DFT results

Compound  Space group  Functional  Remark  Result  experiment
Zn<sub>4</sub>Sr<sub>3</sub>Si<sub>2</sub>  C2/m, #12  DFT (r2SCAN)  metallic, and in good metals electrons carry most of the heat  ratio of bulk modulus to shear modulus 1.60; compressional wave velocity 4.45 km s⁻¹; transverse sound velocity 2.60 km s⁻¹; average speed of sound 2.88 km s⁻¹; T<sub>D</sub> 296 K; minimum phonon thermal conductivity 0.64 W/mK  -
Nb<sub>4</sub>TaTi  C2/m, #12  DFT (r2SCAN)  -  incompressibility 166 GPa  -
Pa<sub>2</sub>SrF<sub>11</sub>  Ibam, #72  DFT (r2SCAN)  -  Pa spin moment magnitude (with SOC) 0.34 μ_B; net μ<sub>spin</sub> (SOC) 0.85 μB per formula unit  -
ZnRuY<sub>2</sub>  P4/mmm, #123  DFT (r2SCAN)  -  shear modulus 37.8 GPa; elastic modulus (E) 98.5 GPa; Poisson coefficient 0.30; volumetric mass density 6.75 g/cm³; inverse volume compressibility 81.6 GPa; A^U 0.12  -
Pd6Zn5  Immm  DFT (r2SCAN)  -  absorption cross section per unit volume of a small sphere in water from 400 to 700 nm 21 μm²/μm³; absorption cross section per unit volume of a small sphere in water from 700 to 1350 nm 5.4 μm²/μm³  -
Li2ZrGeSe4  P2/m  DFT (r2SCAN)  -  calculated energy band gap 0.10 eV  -
FrMnF3  Pm-3m  r2SCAN+U  -  formation energy relative to the convex hull 19 meV per atom; volumetric mass density 6.60 g/cm³; E<sub>form</sub> (SOC) -2.955 eV per atom  -
Bi<sub>2</sub>TmTl<sub>3</sub>Se<sub>6</sub>  C2/m, #12  r2SCAN+rVV10  -  average volume per atom 28.9 Å^3/atom  -
U<sub>3</sub>AlCs<sub>2</sub>O<sub>12</sub>  R-3m, #166  DFT (r2SCAN)  -  DOS at the Fermi level 0.43 per eV per atom  -
RuFeLaP<sub>2</sub>  I-4m2, #119  DFT (r2SCAN)  -  maximum local spin magnetic moment μ<sub>spin</sub> within a sphere 0.93 μ_B  -
RaMnCO<sub>3</sub>F<sub>2</sub>  P6<sub>3</sub>/m, #176  r2SCAN+U  -  effective mass of electrons 0.51 m_0  -
Fe2MnSi  P4/mmm  DFT (r2SCAN)  -  incompressibility 191 GPa  -
Fe<sub>6</sub>YbGe<sub>6</sub>  P6/mmm, #191  DFT (r2SCAN)  -  optical dielectric constant (real part, 633 nm) 6.0; imaginary part of the relative permittivity at 633 nm 22  -
CaGe<sub>3</sub>  I4/mmm, #139  DFT (r2SCAN)  metallic, and in good metals electrons carry most of the heat  electronic thermal conductivity from the Wiedemann–Franz law at room temperature 14 W/mK; ratio of bulk modulus to shear modulus 1.64; compressional wave velocity 4.39 km s⁻¹; transverse sound velocity 2.55 km s⁻¹; average speed of sound 2.83 km s⁻¹; T<sub>D</sub> 306 K; minimum phonon thermal conductivity 0.70 W/mK  Debye temperature = 330 K (calorimetric, low-temperature heat capacity)
CuZnI3  P-1, no. 2  r2SCAN+rVV10  -  mean net atomic charge of Cu from Bader analysis 0.36 e; mean net atomic charge of Zn from Bader analysis 0.82 e; mean net atomic charge of I from Bader analysis -0.39 e  -
ordered Hf<sub>0.2</sub>Ti<sub>0.8</sub>Ir  P4/mmm, #123  DFT (r2SCAN)  -  optical dielectric constant (real part, 633 nm) 16; imaginary part of the relative permittivity at 633 nm 25  -
RhMnAs  Pnma, #62  DFT (r2SCAN)  -  magnetic moment per atom 1.26 μB/atom  -
Cr4GeAsN2  P-6m2  DFT (r2SCAN)  -  Cr 3d contribution to N(E<sub>F</sub>) in states per eV per Cr atom 0.20; Ge 4s contribution to N(E<sub>F</sub>) in states per eV per Ge atom 0.011; Ge 4p contribution to N(E<sub>F</sub>) in states per eV per Ge atom 0.19; As 4s contribution to N(E<sub>F</sub>) in states per eV per As atom 0.003; As 4p contribution to N(E<sub>F</sub>) in states per eV per As atom 0.084; N 2p contribution to N(E<sub>F</sub>) in states per eV per N atom 0.038  -
AgPbCuO4  Imma  r2SCAN + spin-orbit coupling  -  bandgap (r2SCAN, SOC included) 0.16 eV  -
Ta<sub>2</sub>La<sub>3</sub>N<sub>6</sub>  I4/mmm, #139  DFT (r2SCAN)  -  shear modulus 90.1 GPa; elastic modulus (E) 230 GPa; Poisson coefficient 0.28; volumetric mass density 8.57 g/cm³; inverse volume compressibility 171 GPa; A^U 0.26  -
KAgF3  Pnma  DFT (r2SCAN)  -  maximum local spin magnetic moment μ<sub>spin</sub> within a sphere 0.46 μ_B; splitting between spin-up and spin-down bands averaged over the top 1 eV of filled states 0.003 eV; average spin splitting in the lowest 1 eV of unoccupied states 0.00 eV; total energy of the lowest non-AM ordering minus that of the lowest AM ordering 0.4 meV per magnetic atom  ordered moment = 0.47 μB (orthorhombic distorted perovskite, for Ag, 2 K, powder neutron diffraction)
Ni<sub>16</sub>Zr<sub>6</sub>Ge<sub>7</sub>  Fm-3m, #225  DFT (r2SCAN)  -  incompressibility 190 GPa  -
ordered Mg<sub>0.5</sub>Hg<sub>0.5</sub>F<sub>3</sub>  R-3, #148  DFT (r2SCAN)  -  in-plane electron effective mass m*<sub>ab</sub> 9.0 m_0; c-axis electron effective mass 8.5 m_0  -
SrFe2(PO4)2  P21/c  r2SCAN+U  -  incompressibility 83 GPa  -
Sn<sub>2</sub>CuRh<sub>2</sub>  Pmma, #51  DFT (r2SCAN)  -  L* 72; CIE 1976 a* coordinate 1; CIELAB b* 3; metric chroma C*<sub>ab</sub> 3  -
Ag<sub>3</sub>Ba<sub>2</sub>P<sub>4</sub>  Ibam, #72  DFT (r2SCAN)  -  P–P nearest-neighbor distance 2.19 Å; minimum Ag–P interatomic distance 2.56 Å; minimum Ba–P interatomic distance 3.33 Å  -
CoSn2  C2/m  DFT (r2SCAN)  -  mean Bader atomic volume of cobalt 14.4 Å^3; mean Bader atomic volume of tin 21.9 Å^3  -
ZnIrMgSi  P6<sub>3</sub>mc, #186  DFT (r2SCAN)  -  DOS at E<sub>F</sub> with SOC 0.18 per eV per atom; E<sub>coh</sub> (SOC) 4.13 eV per atom  -
Cu<sub>3</sub>Pt<sub>3</sub>Mn<sub>2</sub>  Pmmm, #47  DFT (r2SCAN)  -  mean Bader atomic volume of manganese 10.1 Å^3; mean Bader atomic volume of platinum 18.4 Å^3; mean Bader atomic volume of copper 11.5 Å^3  -
CuRb<sub>5</sub>Cl<sub>6</sub>  C2/m, #12  r2SCAN+rVV10  -  calculated energy band gap 2.85 eV  -
Zn<sub>2</sub>Rh<sub>4</sub>CoTi  P4/mmm, #123  DFT (r2SCAN)  -  maximum local spin magnetic moment μ<sub>spin</sub> within a sphere 2.44 μ_B  -
In<sub>4</sub>Rh<sub>5</sub>Zr  P4/mmm, #123  DFT (r2SCAN)  -  In 5p orbital occupancy per atom 2.0; occupied In 5p band centre relative to E<sub>F</sub> -4.13 eV  -